Calculated properties

- WRu3CoSi5 (P4mm): HSE12s calculated bandgap 0.0 eV
- SiO2 (P212121), +1% biaxial strain in the (010) plane: r²SCAN average volume per atom 15 Å³/atom; vs measured: unstrained SiO2 (P3121): volume = 12.58 Å³/atom (diffraction)
- Au5Zn3 (P4/mmm), +0.5% biaxial strain in the (001) plane: r²SCAN out-of-plane strain normal to (001) -0.723 %
- Fe3PtPd4 (Pmmm): PBEsol N(E) within ~0.2 eV of E_F 0.821 states/eV per atom, spin polarization near E_F -61.54 %, largest on-site spin moment 3.095 μ_B